Simulation summary

| crystal | symmetry | experiment | method | atomic volume [Å3/atom] |
|---|---|---|---|---|
| titania-II | Pbcn | TiO2 (P42/mnm): volume 10.41 Å³/atom (diffraction) | r²SCAN | 10.2 |
| Sc2SiTe | R-3m | - | r²SCAN | 23.2 |
| tetragonal Ga3LiAs2Te2 | P-4m2 | - | r2SCAN+rVV10 | 25.6 |
| PbMg8Hg3S12 | P1 | - | r2SCANh | 24.1 |
| trigonal In3Te4 | P-3m1 | - | rev-vdW-DF2 | 36.0 |
| tetragonal bismuth copper oxytelluride | P4/nmm | - | r2SCAN+rVV10 | 19.2 |
| Mo2O3 | R-3c | - | r2SCAN+U+rVV10 | 11.9 |
| monoclinic Ta2ScS6 | C2/m | - | r2SCAN+rVV10 | 20.7 |
| tetragonal LiBSe2 | I-42d | - | r²SCAN | 17.8 |
| rhombohedral ordered In0.5Al0.5O | R-3m | - | PBEsol | 11.7 |
| monoclinic In5P3Te3 | Cm | - | r2SCAN+rVV10 | 29.9 |
| monoclinic OsAsSe | P2_1/c | - | r²SCAN | 18.0 |
| triclinic WYN2 | P-1 | - | r2SCAN+rVV10 | 11.7 |
| tetragonal Tl4KSe2I | I4/mcm | - | r2SCAN+rVV10 | 31.7 |
| orthorhombic ordered Ge0.5Si0.5S2 | I222 | - | HSE06 | 32.6 |
| tetragonal ordered Mg0.2Hg0.4Cd0.4Te | I-4m2 | - | r2SCAN+rVV10 | 34.4 |